## chrysene (C<sub>18</sub>H<sub>12</sub>)
r2SCAN+D3(BJ) results
a: 22.44 Å
unit-cell edge length b: 6.005 Å
c-axis lattice parameter: 8.226 Å
calculated density: 1.377 g/cm³
mean nearest-neighbor separation: 1.148 Å
lattice angle β of the conventional cell: 96.64 °
experiment: b = 6.196 Å (X-ray diffraction, on the paper's own axes)

## BaSb (space group P63/mmc)
optPBE-vdW results
volume per atom: 43.4 Å3/atom

## orthorhombic Ni<sub>3</sub>Sb<sub>2</sub> (space group Ibam, #72)
MACE-MPA-0 (machine-learned potential) results
formation enthalpy: -0.16 eV atom⁻¹

## cubic Ba<sub>2</sub>UMnO<sub>6</sub> (space group Fm-3m, #225)
HSE06 hybrid DFT results
largest local magnetic moment (spin contribution): 4.043 μ_B

## trigonal Zr<sub>5</sub>SSe<sub>9</sub> (space group P3m1, #156)
rVV10 results
calculated minimum direct band gap: 0.830 eV

## MgTl2P2 (space group P63/mmc)
AM05 results
electronic density of states near the Fermi level (within about 0.2 eV): 0.244 states/eV per atom

## tetragonal ZrNi<sub>4</sub>S<sub>4</sub> (space group I-42m, #121)
HSE06 hybrid DFT results
formation enthalpy: -0.47 eV atom⁻¹

## tetragonal Mg<sub>2</sub>Sc<sub>2</sub>Li (space group I4/mmm, #139), on the lattice of Mg2Sc2Cu
DFT (PBEsol) results
mean nearest-neighbor separation: 2.930 Å
average Li-site bond length (8 nearest neighbors): 2.857 Å

## monoclinic BaCdIn (space group C2/m, #12)
r2SCAN meta-GGA results
formation enthalpy: -0.52 eV atom⁻¹

## hexagonal Mg<sub>6</sub>MnAs<sub>2</sub> (space group P-62m, #189)
PET-OMat-S (machine-learned potential) results
remark: without LO-TO splitting
top zone-centre optical mode: 302 1/cm

## orthorhombic C<sub>6</sub>H<sub>6</sub>O<sub>7</sub> (space group P2<sub>1</sub>2<sub>1</sub>2<sub>1</sub>, #19), at 2 GPa
rVV10 results
volume per atom: 8.6 Å3/atom
experiment: C6H6O7 (P212121) at ambient pressure: volume 9.64 Å³/atom (292 K, diffraction)

## orthorhombic VIrRhCo (space group Pmmm, #47), at 2 GPa
HSE06 hybrid DFT results
calculated electronic band gap: 0.00 eV